Simulation summary

HSE06 predicts that As1 Ge1 Se1 (Pnna) has a calculated E_g (direct) of 2.054 eV.

SCAN gives a sheet of Ga2TeSe (P63mc) (2 layers) a calculated E_g (direct) of 1.277 eV. Measurements on GaTe0.5Se0.5 (alloy, monoclinic, C2/m) find a band gap of 1.8 eV (nanostructure, photoluminescence).

r²SCAN gives the (001) surface plane of c-Na3SbS4 (7.1 Å thick layer) a calculated E_g (direct) of 2.709 eV.

revPBE predicts that the (11-20) surface plane of Ag1 Bi1 S2 (R-3m) (8.1 Å thick layer) has a calculated E_g (direct) of 1.113 eV.

rev-vdW-DF2 predicts that an atomically thin sheet of Bi4 Ge1 Sn1 Te8 (C2/m) (thickness of 2 layers) has a calculated E_g (direct) of 0.548 eV.

HSE06@PBE predicts that MoO3-II (P21/m) has a calculated E_g (direct) of 4.281 eV. Measurements on MoO3 (orthorhombic alpha-MoO3, Pnma) find a smallest direct gap of 3.2 eV (nanostructure, diffuse reflectance spectroscopy).

PBE+D3 gives an atomically thin sheet of Ga5 In3 Se8 (Cm) (1 monolayer) a calculated E_g (direct) of 1.869 eV.

PBEsol gives the (001) surface plane of Be2 Na2 O3 (P2_1/c) (9.8 Å thick layer) a calculated E_g (direct) of 3.157 eV.

HSE06 predicts that a sheet of BiSb3Se4Te2 (Pm) (1 layer) has a calculated E_g (direct) of 1.511 eV.

PBEsol gives Hf1 O8 Si2 Th1 (I-4m2) a calculated E_g (direct) of 5.032 eV.

PBEsol predicts that the (010) surface of Te2GeO6 (P21/c) (6.9 Å film) has a calculated E_g (direct) of 2.670 eV.

PBE0@PBE gives the (001) surface plane of S2 Sn1 (Fd-3m) (10.6 Å thick layer) a calculated E_g (direct) of 2.484 eV. In experiments on bulk S2 Sn1 (CdI2 type, P-3m1), the smallest direct gap is 2.88 eV (single crystal, forbidden direct transitions, optical absorption).

HSE06 gives Al1 N4 Sc3 (R-3m) a calculated E_g (direct) of 2.661 eV.

HSE06 predicts that Hf2 S8 Ti1 Zr1 (P2/m) has a calculated E_g (direct) of 1.448 eV.

PBE+D3 predicts that an atomically thin sheet of Br2 I2 In1 Li1 (P2/m) (thickness of 2 layers) has a calculated E_g (direct) of 1.649 eV.

PBEsol gives an atomically thin sheet of rhombohedral WS2 (thickness of 2 layers) a calculated E_g (direct) of 1.831 eV. As measured, bulk WS2 (3R, R3m) has a smallest direct gap of 2.06 eV (77 K, A exciton transition energy, exciton binding not added).

HSE06@PBE gives a thin film exposing the (010) face of Al2 As3 Ga1 (film thickness ~12 Å, {110}-oriented with respect to the parent cubic axes, P in place of the outermost As) a calculated E_g (direct) of 2.169 eV.

HSE06@PBE gives the (11-20) surface of AgHF2 (R-3m) (5.5 Å film) a calculated E_g (direct) of 4.046 eV.

PBE predicts that the (110) surface plane of zinc blende CdSe (F-43m) (8.8 Å thick layer) has a calculated E_g (direct) of 1.344 eV. As measured, bulk CdSe (zincblende, F-43m) has a band gap of 1.7 eV (300 K).

HSE06@PBE predicts that the (010) surface plane of Al1 Ga1 In3 P5 (Cm) (4.0 Å thick layer) has a calculated E_g (direct) of 2.550 eV.

GLLB-SC predicts that ZnTa2O6 (C2) has a calculated E_g (direct) of 6.425 eV. Measurements on ZnTa2O6 (Pbcn) find a band gap of 4.36 eV.

LDA predicts that a thin film exposing the (10-10) face of Cd1 O1 (ca. 12 Å thick) has a calculated E_g (direct) of 0.191 eV.

HSE03 predicts that the (110) surface of chalcopyrite CuGaTe2 (I-42d) (4.2 Å film) has a calculated E_g (direct) of 2.067 eV. When bulk CuGaTe2 (chalcopyrite, I-42d) is measured, the band gap is 1.24 eV.

PBE0@PBE predicts that the (010) surface of GeSe2 (Fdd2) (15.5 Å film) has a calculated E_g (direct) of 3.026 eV. Experimentally, bulk GeSe2 (P21/c) has a band gap of 2.5 eV (crystalline).

PBE0@PBE gives the (110) surface plane of chalcopyrite AgGaS2 (6.0 Å thick layer) a calculated E_g (direct) of 3.772 eV. In the lab, bulk AgGaS2 (I-42d) shows a band gap of 2.73 eV (direct).

PBE+D3(BJ) predicts that an atomically thin sheet of In2 S1 Se1 (R3m) (thickness of 2 layers) has a calculated E_g (direct) of 1.222 eV.

PBE predicts that the (001) surface of MgF2 (Pa-3) (5.0 Å film) has a calculated E_g (direct) of 5.688 eV. In the lab, bulk MgF2 (P42/mnm) shows a band gap of 12.0 eV.

HSE06@PBE predicts that an atomically thin sheet of Ge2 S1 Se1 (Pmc2_1) (thickness of 3 layers) has a calculated E_g (direct) of 1.651 eV. When bulk Ge2 S1 Se1 (alloy, Pnma) is measured, the smallest direct gap is 1.38 eV (polarised absorption and photoreflectance).

PBE gives the (10-10) surface plane of In1 N1 (9.3 Å thick layer) a calculated E_g (direct) of 0.337 eV. When bulk In1 N1 (P63mc) is measured, the band gap is 0.7 eV (approximate).

LDA predicts that the (11-20) surface plane of Ge3 Si2 Sn1 (P3m1) (H-passivated thin film, t = 8.1 Å) has a calculated E_g (direct) of 1.218 eV.

r²SCAN predicts that the (001) surface plane of monoclinic Ag2CO3 (4.9 Å thick layer) has a calculated E_g (direct) of 2.195 eV.

HSE03 predicts that the (11-20) surface plane of Al1 Ga1 N3 Sc1 (P3m1) (8.1 Å thick layer) has a calculated E_g (direct) of 2.683 eV.